Computed values

W3VCrN5 (#160), at 1.5 GPa by PBEsol (remark: not the ground state) => cell length a 2.836 Å, unit-cell edge length c 40.38 Å, volumetric mass density 12.83 g cm⁻³, average nearest-neighbor distance 2.091 Å, d_min(V–first shell) 2.046 Å, d_max from V to its first coordination shell 2.064 Å
Mg2GeSiO6 (#9), -2.4% uniaxial strain along [001] by r2SCAN => cell length a 9.510 Å, b lattice parameter 8.957 Å, unit-cell edge length c 4.953 Å, volumetric mass density 3.939 g cm⁻³, average nearest-neighbor distance 1.741 Å, d_min(Mg–first shell) 1.980 Å
Ti2GaN (#194), +0.8% uniaxial strain along [1-100] by r2SCAN => cell length a 3.014 Å, unit-cell edge length c 13.22 Å, volumetric mass density 5.757 g cm⁻³, average nearest-neighbor distance 2.252 Å, d_min(Ti–first shell) 2.080 Å, d_max from Ti to its first coordination shell 2.089 Å [lab value: unstrained Ti2GaN (P63/mmc): a = 3, c = 13.3 Å, density 5.75 g/cm³ (theoretical density from lattice parameters)]
CoNi2Cu3Al6 (#6) by r2SCAN => cell length a 6.492 Å, b lattice parameter 2.901 Å, unit-cell edge length c 8.198 Å, volumetric mass density 5.986 g cm⁻³, average nearest-neighbor distance 2.484 Å, angle β between the conventional lattice vectors a and c 108.2 degrees
Ga6NP4As (#156), at 10 GPa by r2SCAN => cell length a 3.657 Å, unit-cell edge length c 18.11 Å, volumetric mass density 4.996 g cm⁻³, average nearest-neighbor distance 2.204 Å, d_min(Ga–first shell) 1.929 Å, d_max from Ga to its first coordination shell 2.366 Å
cinnabar-type HgSe (P3221), at 1 GPa by r²SCAN+D3(BJ) => cell length a 4.255 Å, unit-cell edge length c 9.754 Å, volumetric mass density 9.104 g cm⁻³, average nearest-neighbor distance 2.534 Å, d_min(Hg–first shell) 2.534 Å, d_max from Hg to its first coordination shell 2.534 Å [lab value: HgSe (cubic, F-43m) at ambient pressure: density 8.21 g/cm³ (298 K)]
Fe3CoSi4 (#146), +2.4% biaxial strain in the (0001) plane by PBEsol => cell length a 6.371 Å, unit-cell edge length c 7.542 Å, volumetric mass density 6.366 g cm⁻³, average nearest-neighbor distance 2.285 Å, d_min(Fe–first shell) 2.297 Å, d_max from Fe to its first coordination shell 2.776 Å
TiSnPtSe6 (R3), at 1 GPa by r²SCAN+D3(BJ) => cell length a 6.381 Å, unit-cell edge length c 17.61 Å, volumetric mass density 6.701 g cm⁻³, average nearest-neighbor distance 2.539 Å, avg. NN distance at the Ti site (6 neighbors) 2.577 Å
MoS2 (#187), at 2 GPa by r²SCAN+rVV10 => cell length a 3.156 Å, unit-cell edge length c 18.63 Å, volumetric mass density 4.961 g cm⁻³, average nearest-neighbor distance 2.397 Å, avg. NN distance at the S site (3 neighbors) 2.397 Å [lab value: MoS2 (molybdenite, P63/mmc) at ambient pressure: density 4.9982 g/cm³ (299 K, X-ray diffraction)]
KTaO3 (#221) by HSE06 => cell length a 3.988 Å, volumetric mass density 7.018 g cm⁻³, average nearest-neighbor distance 2.159 Å, d_min(Ta–first shell) 1.994 Å, d_max from Ta to its first coordination shell 1.994 Å [lab value: a = 3.99 Å (perovskite, cubic perovskite cell), density 7.013 g/cm³ (perovskite type, X-ray cell volume)]
AgCuSO4 (I-4) by r2SCAN => cell length a 5.739 Å, unit-cell edge length c 5.640 Å, volumetric mass density 4.782 g cm⁻³, average nearest-neighbor distance 1.708 Å
C32H16B2Co2O8 (#2) by rVV10 => cell length a 9.234 Å, b lattice parameter 12.39 Å, unit-cell edge length c 12.60 Å, volumetric mass density 1.614 g cm⁻³, average nearest-neighbor distance 1.199 Å, d_min(C–first shell) 1.086 Å [lab value: a = 9.226, b = 12.609, c = 12.694 Å (single crystal, 93 K, single-crystal X-ray diffraction, on the paper's own axes)]
YFeB (P4/nmm), at 8 GPa by PBEsol => cell length a 3.491 Å, unit-cell edge length c 6.775 Å, volumetric mass density 6.256 g cm⁻³, average nearest-neighbor distance 2.256 Å, (V − V0)/V0 -11.52 %
HfTi2PtSe8 (#10) by r²SCAN+rVV10 => cell length a 6.249 Å, b lattice parameter 3.647 Å, unit-cell edge length c 12.07 Å, volumetric mass density 6.646 g cm⁻³, average nearest-neighbor distance 2.561 Å, angle β between the conventional lattice vectors a and c 90.50 degrees
WAs (#63), -1.5% biaxial strain in the (001) plane by r2SCAN => cell length a 3.216 Å, b lattice parameter 8.878 Å, unit-cell edge length c 13.15 Å, volumetric mass density 13.74 g cm⁻³, average nearest-neighbor distance 2.549 Å, d_min(As–first shell) 2.498 Å
Ni3ZnO7 (#148), -1% biaxial strain in the (0001) plane by HSE06 => cell length a 7.272 Å, unit-cell edge length c 14.46 Å, volumetric mass density 5.319 g cm⁻³, average nearest-neighbor distance 1.834 Å, d_min(Zn–first shell) 1.947 Å, d_max from Zn to its first coordination shell 1.982 Å
hexagonal WSi2 (P6222), -1.6% uniaxial strain along [1-100] by r2SCAN => cell length a 4.528 Å, unit-cell edge length c 6.645 Å, volumetric mass density 10.05 g cm⁻³, average nearest-neighbor distance 2.565 Å, d_min(W–first shell) 2.575 Å, d_max from W to its first coordination shell 2.662 Å [lab value: unstrained WSi2 (CrSi2 type (C40), P6222): density 10.12 g/cm³ (X-ray density); unstrained WSi2 (hexagonal C40, P6222): a = 4.61, c = 6.415 Å (metastable phase)]
CO2 (#167) by r²SCAN+D3(BJ) (remark: doubtful) => cell length a 9.784 Å, unit-cell edge length c 12.09 Å
Sc8Ru6CoRh (#65), +4.5% uniaxial strain along [010] by r2SCAN => cell length a 6.306 Å, b lattice parameter 13.33 Å, unit-cell edge length c 6.311 Å, volumetric mass density 7.063 g cm⁻³, average nearest-neighbor distance 2.777 Å, d_min(Ru–first shell) 2.772 Å
hcp Co (#194), spins parallel by PBEsol => cell length a 2.454 Å, unit-cell edge length c 3.961 Å, volumetric mass density 9.472 g cm⁻³, average nearest-neighbor distance 2.435 Å [lab value: Co (hcp, P63/mmc): density 8.862 g/cm³; Co (α, hcp, P63/mmc): a = 2.502, c = 4.061 Å (298 K)]
Sr2CuO3 (#71), +1.5% biaxial strain in the (100) plane by r2SCAN => cell length a 3.484 Å, b lattice parameter 3.993 Å, unit-cell edge length c 12.81 Å, volumetric mass density 5.343 g cm⁻³, average nearest-neighbor distance 2.165 Å, d_min(Sr–first shell) 2.561 Å [lab value: Sr2CuO3 (orthorhombic chain cuprate, Immm): a = 12.72, b = 3.904, c = 3.496 Å (powder X-ray diffraction, on the paper's own axes)]
C12H4N2S2 (#2) by r²SCAN+D3(BJ) => cell length a 3.788 Å, b lattice parameter 7.758 Å, unit-cell edge length c 16.86 Å, volumetric mass density 1.644 g cm⁻³, average nearest-neighbor distance 1.249 Å [lab value: a = 3.825, b = 7.828, c = 17.084 Å (150 K, X-ray diffraction, on the paper's own axes)]
Ti2Ta2Nb2C3 (#12) by r2SCAN => cell length a 10.90 Å, b lattice parameter 3.130 Å, unit-cell edge length c 7.517 Å, volumetric mass density 9.153 g cm⁻³, average nearest-neighbor distance 2.146 Å, angle β between the conventional lattice vectors a and c 106.1 degrees
wadsleyite (Mg2SiO4) (Imma), at 10 GPa by r2SCAN => cell length a 5.608 Å, b lattice parameter 11.26 Å, unit-cell edge length c 8.063 Å, volumetric mass density 3.672 g cm⁻³, average nearest-neighbor distance 1.758 Å, d_min(O–first shell) 1.622 Å [lab value: Mg2SiO4 (Imma): a = 5.7, b = 11.438, c = 8.257 Å (diffraction, on the paper's own axes); Mg2SiO4 (wadsleyite, Imma) at ambient pressure: density 3.47 g/cm³]
ordered SnSe0.25S0.75 (#6), -2.4% biaxial strain in the (010) plane by HSE06 => cell length a 5.913 Å, b lattice parameter 4.103 Å, unit-cell edge length c 8.546 Å, volumetric mass density 5.476 g cm⁻³, average nearest-neighbor distance 2.635 Å, d_min(Se–first shell) 2.752 Å
SrAuAs (#187) by r2SCAN => cell length a 4.480 Å, unit-cell edge length c 12.87 Å, volumetric mass density 8.004 g cm⁻³, average nearest-neighbor distance 2.837 Å, d_min(Sr–first shell) 3.333 Å, d_max from Sr to its first coordination shell 3.396 Å
AuVSe2 (#166), at 15 GPa by r2SCAN => cell length a 3.144 Å, unit-cell edge length c 23.80 Å, volumetric mass density 9.919 g cm⁻³, average nearest-neighbor distance 2.396 Å, avg. NN distance at the Se site (4 neighbors) 2.396 Å
Ta2Nb4As3Bi3 (#8), -1.5% biaxial strain in the (100) plane by r2SCAN => cell length a 13.07 Å, b lattice parameter 3.554 Å, unit-cell edge length c 10.73 Å, volumetric mass density 10.98 g cm⁻³, average nearest-neighbor distance 2.669 Å, d_min(Nb–first shell) 2.599 Å
Sn2Si4GeC (#6), at 1.5 GPa by r2SCAN => cell length a 6.687 Å, b lattice parameter 3.877 Å, unit-cell edge length c 6.755 Å, volumetric mass density 4.392 g cm⁻³, average nearest-neighbor distance 2.195 Å, d_min(Si–first shell) 1.929 Å
Y2Co4Si3P (P4mm), spins ferromagnetic by PBEsol => cell length a 3.819 Å, unit-cell edge length c 9.572 Å, volumetric mass density 6.288 g cm⁻³, average nearest-neighbor distance 2.379 Å
TiIrSi (#189) by r2SCAN => cell length a 6.282 Å, unit-cell edge length c 3.812 Å, volumetric mass density 10.26 g cm⁻³, average nearest-neighbor distance 2.492 Å
Sn3P4 (P-43m), at 2 GPa by r2SCAN => cell length a 5.541 Å, volumetric mass density 4.686 g cm⁻³, average nearest-neighbor distance 2.526 Å, avg. NN distance at the P site (3 neighbors) 2.526 Å